Crystal & Symmetry & measured & Method & Bulk modulus [GPa] \\
\hline
Tl2BiInBr6 & R3 & - & r²SCAN+rVV10 & 11 \\
PrSi (praseodymium monosilicide) & Pnma & - & r2SCAN meta-GGA & 79 \\
C26H16N6 & P-1 & - & r²SCAN+rVV10 & 12 \\
BaIn2Al2 & I4/mmm & - & r2SCAN meta-GGA & 48 \\
MnTa4S8 & P63/mmc & - & r2SCAN meta-GGA & 72 \\
SrMg5Ag2 & Immm & - & r2SCAN meta-GGA & 40 \\
Co(AsF6)2 & P-1 & - & r²SCAN+U+rVV10 & 29 \\
Rb3CrBr6 & R-3c & - & r²SCAN+U+rVV10 & 12 \\
Fe2Ni2Pd3 & C2/m & - & r2SCAN meta-GGA & 184 \\
TmCr2Si2 & I4/mmm & - & r2SCAN meta-GGA & 105 \\
Ti3CO2 & Fddd & - & r2SCAN meta-GGA & 230 \\
Hf2MoZn2 & Cmmm & - & r2SCAN meta-GGA & 129 \\
Sr3AlHO4 & I4/mcm & - & r2SCAN meta-GGA & 93 \\
C5H6FN3O3 & P21/m & - & r²SCAN+rVV10 & 19 \\
GeSe & Pmmn & GeSe (Pnma): bulk modulus = 37.9 GPa & r2SCAN meta-GGA & 26 \\
SrAu2InAl & I-4m2 & - & r2SCAN meta-GGA & 74 \\